Calculated properties

formula & symmetry & system & method & atomic volume [Å3/atom] & lab value \\
\hline
LiCaBr3 & Pm-3m & - & PET-MAD-S 1.6 (machine-learned potential) & 36 & - \\
ScAg3C & Pm-3m & - & r2SCAN & 16 & - \\
cubic cesium potassium molybdenum fluoride (CsKMoF6) & F-43m & - & LDA & 17 & - \\
InAlP2 & R3m & -2.4% uniaxial strain along [11-20] & SevenNet-l3i5 (machine-learned potential) & 23 & - \\
wurtzite GaN & - & +2.4% uniaxial strain along [1-100] & optB88-vdW & 12 & unstrained GaN (P63mc): volume = 11.52 Å³/atom (diffraction) \\
rhombohedral Ag2O3Sb2Se3 & R3 & at 4 GPa & PBE & 19 & - \\
CoSnH3 & Cmcm & at 4 GPa & r²SCAN+rVV10 & 9 & - \\
orthorhombic BaGe2O7V & Cmcm & - & PBE+U & 15 & - \\
tetragonal GeN8Si5 & I-4 & -0.8% biaxial strain in the (001) plane & PET-OMat-S+D3(BJ) (machine-learned potential) & 10 & - \\
CsKAgAuCl6 & F-43m & - & r²SCAN+rVV10 & 26 & - \\
linnaeite (Co3S4) & - & +1% biaxial strain in the (001) plane & PBE & 15 & unstrained Co3S4 (Fd-3m): volume = 14.84 Å³/atom (diffraction) \\
trigonal gallium aluminum phosphide (Ga2AlP3) & P3m1 & +0.5% biaxial strain in the (11-20) plane & PBE & 21 & - \\